Tl2Hg3S4 (C2/c) by r²SCAN+rVV10 -> volume 25.4 Å³/atom; vs expt.: volume = 25.07 Å³/atom (293 K, diffraction)
tetragonal GaZn2Zr (P4/mmm) by r²SCAN -> volume 16.4 Å³/atom